crystal  symmetry  observed  method  remark  result
hexagonal ThSeS  P6̄2m  -  DFT-HSE06  -  calculated direct gap Eg^dir 0.92 eV; calculated band-gap energy (incl. SOC) 0.74 eV
orthorhombic Na₅I₄Cl  Cmc2₁  -  DFT-PBE  -  total magnetic moment per atom 0.00 μ_B/atom
tetragonal ErIrGe₃  I4mm  -  DFT-PBE  4f moments left out  total magnetic moment per atom 0.00 μ_B/atom
orthorhombic NaSrAgC₄  Cmcm  -  DFT-r2SCAN  -  total magnetic moment per atom 0.00 μ_B/atom
NbO-type MoN  -  MoN (P63mc): bulk modulus 360 GPa (polycrystal, ultrasonic velocities)  DFT-PBE  -  B0 313 GPa
trigonal PtBi₂  P3̄m1  PtBi2 (β, Pa-3): band gap 0 eV (a metal, no gap)  r2SCAN+rVV10  -  calculated band gap 0.00 eV
tetragonal LaMnSbO  P4/nmm  -  r2SCAN+rVV10  -  enthalpy of formation -2.04 eV atom⁻¹
Cu2InGaSe4  I-4  -  HSEsol  -  calculated direct gap Eg^dir 1.12 eV; D_calc 5.75 g/cm^3; energy relative to the most stable decomposition products 3 meV per atom
trigonal Na₃AgFe₂O₆  P3̄m1  -  r2SCAN+U  the magnetic order is undecided  total magnetic moment per atom 0.17 μ_B/atom
orthorhombic ScBC₃  Pmc2₁  -  DFT-PBE  -  calculated band gap 0.00 eV
Na2Cr2SiO6  C2  -  DFT-PBE  -  enthalpy of formation -2.13 eV atom⁻¹
monoclinic LiTlCoS₂  P2₁/c  -  DFT-r2SCAN  -  D_calc 5.34 g/cm^3; energy relative to the most stable decomposition products 33 meV per atom; atomisation energy per atom 3.61 eV atom⁻¹
monoclinic TlAgHgO₂  C2/c  -  r2SCAN+rVV10  -  D_calc 9.68 g/cm^3; energy relative to the most stable decomposition products 56 meV per atom; atomisation energy per atom 2.85 eV atom⁻¹
KOH  R3m  KOH (P21/c): volume 14.04 Å³/atom (diffraction)  r2SCAN+rVV10  -  mean atomic volume 14.3 Å^3/atom
tetragonal BiCuOI₂  P4/nmm  -  DFT-HSE06  -  calculated band gap 0.98 eV
CsLuCd3Te5  P3m1  -  DFT-HSE06  -  calculated band gap 1.89 eV